According to PBEsol+DMFT, LaCoNb2O7Br (P4/mmm) has a largest screened d-shell local moment in the paramagnetic phase of 2.838 Bohr magnetons and a max. instantaneous d moment of 2.874 Bohr magnetons.
At the SCAN+rVV10 level, BiCsSe2 (R-3m) shows an enthalpy of formation of -0.8 eV/atom.
According to rev-vdW-DF2, SiCl3 (R-3) (ε_biax = -1.6% in the (0001) plane) has an elastic strain energy of 1.613 meV/atom and a ⟨σ∥⟩ (tension positive) of -0.422 GPa.
At the DFT-PBEsol level, In4Ga3P3As4 (R3m) shows a volume of 25 Å³/atom.
At the DFT (r2SCAN) level, ordered Co2Si0.5Ge0.5 (Pmn21) (keeping the Ru4SiGe lattice) shows a net spin moment of 0.9 μB/atom.
At the DFT-PBEsol level, FeSi2 (C2/m) shows a shear sound speed (polycrystalline) of 4.826 km s⁻¹ and a θD^el of 696.2 K. Measurements on FeSi2 (Cmce) find a Debye temperature of 630 K (0 K, calorimetric, heat capacity).
At the DFT-PBEsol level, Ba2SrFeO6 (Fm-3m) shows a single-crystal elastic constant C44 of 21.43 GPa, a maximum spin magnetic moment on a single atom of 2.278 Bohr magnetons, a VRH Poisson's ratio of 0.344, a polycrystalline longitudinal sound velocity of 5.320 km s⁻¹, a shear sound speed (polycrystalline) of 2.594 km s⁻¹ and a θD^el of 354.8 K.
At the PBEsol+D3(BJ) level, NpS (neptunium monosulfide) (Pm-3m) shows a net spin moment of 2.2 μB/atom.
According to DFT-PBEsol, Mn4Co2SnSi (P-4m2) (remark: doubtful) has an enthalpy of formation of -0.2 eV/atom.
At the r2SCAN+rVV10 level, ordered Ta0.8Nb0.2W (P4/mmm) shows an average DOS within approximately ±0.2 eV of the Fermi level of 0.682 states/eV per atom.
According to PET-MAD-S 1.6 (machine-learned potential), Sc7Ge2Te2 (Imm2) (-0.75% uniaxial strain along [001]) has an elastic strain energy of 0.379 meV/atom and a σ_uniaxial (tensile > 0) of -0.721 GPa.
According to hybrid DFT (HSE06), Ag6Ge2O7 (P21) (+2% uniaxial strain along [001]) has a unit cell dimension a of 5.474 Å, a b lattice parameter of 9.870 Å, a lattice parameter c of 16.84 Å, a calculated density of 6.604 g/cm³, a mean NN distance of 1.935 Å and a minimum distance from Ge to its nearest neighbors of 1.733 Å. As measured, Ag6Ge2O7 (P21) has a = 5.371, b = 9.983, c = 16.225 Å (crystal structure determination, on the paper's own axes).
According to DFT-PBEsol, ZrPtGa (P-62m) has an average DOS within approximately ±0.2 eV of the Fermi level of 0.247 states/eV per atom.
At the mBEEF level, BaSrIrO4 (Cmcm) (remark: doubtful: it includes the strain energy of another functional's geometry) shows an enthalpy of formation of -2.1 eV/atom.
At the MACE-MPA-0 (machine-learned potential) level, ordered Rb0.5Na2.5As (P3m1) shows a volume of 29 Å³/atom.
At the DFT (r2SCAN) level, GaIn3N2Sb2 (Pm) ([001] axis strained uniaxially by -1.2%) shows an elastic strain energy of 0.695 meV/atom and a σ_uniaxial (tensile > 0) of -0.835 GPa.